First-principles data

K2WO(O2)F4 (space group Cmc21) by HSE -> computed energy gap 5.22 eV
Cs6SbTe5O11F7 (space group P-1) by HSE -> computed energy gap 5.03 eV
Ga2Ge2O7 (space group P2/m) by HSE -> computed energy gap 3.86 eV
Mg18GeSe13S6 (space group R-3) by r2SCAN+rVV10 -> computed energy gap 2.72 eV
Zn3(BO3)2 (space group Pnnm) by HSE -> computed energy gap 4.72 eV
SnV16S24 (space group P-1) by HSE -> computed energy gap 0.61 eV
Nb5Tl2Te2 (space group P4/mmm) by r2SCAN+rVV10 -> computed energy gap 0.00 eV
Mg3Zn11O14 (space group R3) by HSE -> computed energy gap 3.37 eV
spinel ZnSc2Se4 by DD-RSH-CAM with spin-orbit coupling -> computed energy gap 1.19 eV [lab value: band gap 1.35 eV (powder, diffuse reflectance)]
LiMg4RhF12 (space group P21212) by HSE -> computed energy gap 4.71 eV
W8Sb16O47S (space group P1) by HSEsol -> computed energy gap 1.98 eV
CuAlPo2 (space group I-42d) by HSE -> computed energy gap 0.64 eV
CsLiCuBi (space group P-3m1) by r2SCAN+rVV10 -> computed energy gap 0.00 eV
SnS (space group Pca21) by G0W0 with spin-orbit coupling -> computed energy gap 1.39 eV [lab value: SnS (orthorhombic, Pnma): band gap 1.08 eV (single crystal, 300 K, indirect, optical absorption)]
Se5S (space group C2) by HSE -> computed energy gap 1.75 eV
Ag3TaTe4 (space group I-42m) by r²SCAN -> computed energy gap 0.51 eV
ZnAl2SiN4 (space group Pc) by DD-r2SCANH with spin-orbit coupling -> computed energy gap 5.94 eV
AlBO3 (space group C2/c) by HSE -> computed energy gap 8.67 eV
SrMgCdP2 (space group Cm) by GGA-PBEsol -> computed energy gap 1.19 eV
CsSnF3 (space group R3m) by HSE -> computed energy gap 4.26 eV
AgTaS3 (space group Cmcm) by r²SCAN -> computed energy gap 0.00 eV
HgCdIn6Ge6Sb2O28 (space group C2/m) by HSE -> computed energy gap 2.71 eV
Mg11Ga18S36 (space group P1) by r²SCAN -> computed energy gap 3.10 eV
Ba3NF3 (space group P21/m) by DD-RSH-CAM with spin-orbit coupling -> computed energy gap 3.46 eV